Calculated properties

Compound & Symmetry & System & Theory & Remark & Mean atomic volume [Å³ per atom] & experimental value \\
\hline
Tl₂AsBi & I-42d, no. 122 & - & PET-OMat-S (machine-learned potential) & - & 37.3 & - \\
Ru₃PtNiAl₅ intermetallic & P4mm, no. 99 & - & GGA-PBEsol & - & 13.1 & - \\
barium ruthenium arsenide (BaRuAs) & P4/nmm, no. 129 & - & r2SCAN+D3(BJ) & - & 28.4 & - \\
InAl4As4Sb & R3m & - & MACE-MPA-0 (machine-learned potential) & - & 25.7 & - \\
PNO₂F₆ & C2/m, no. 12 & - & rev-vdW-DF2 & doubtful & 11.8 & - \\
Ga₂B₃N₃P₂ & I-4m2, no. 119 & pressurized to 3 GPa & GGA-PBEsol & - & 9.8 & - \\
Sr₂Rh₂Pt intermetallic & Immm, no. 71 & - & r²SCAN & - & 22.6 & - \\
lutetium scandium aluminum oxide (Lu₂ScAlO₆) & C2/m, no. 12 & +3% [010] uniaxial strain & MACE-MPA-0 (machine-learned potential) & - & 11.5 & - \\
Rb3O4F & I4/mmm & - & r²SCAN & - & 20.2 & - \\
NiAuCu₃In intermetallic & P3m1, no. 156 & - & HSE & - & 14.1 & - \\
Cd3ZnS2Te2 & Pmm2 & - & Stillinger-Weber (force field) & - & 27.7 & - \\
Sc3Co2Ga & P4/mmm & no spin & BEEF-vdW & - & 16.5 & - \\
hafnium tantalum telluride (Hf₂TaTe₆) & C2/m, no. 12 & - & BEEF-vdW & - & 31.6 & - \\
Pt5SnP & P4/mmm & - & r²SCAN & - & 15.9 & - \\
B2 RuGa & Pm-3m & +0.75% biaxial strain in the (001) plane & optB88-vdW & - & 14.2 & unstrained RuGa (Pm-3m): volume = 13.64 Å³/atom (diffraction) \\
Co2Pd3Fe & Pmm2 & -1% uniaxial strain along [001] & EAM (force field) & - & 13.2 & - \\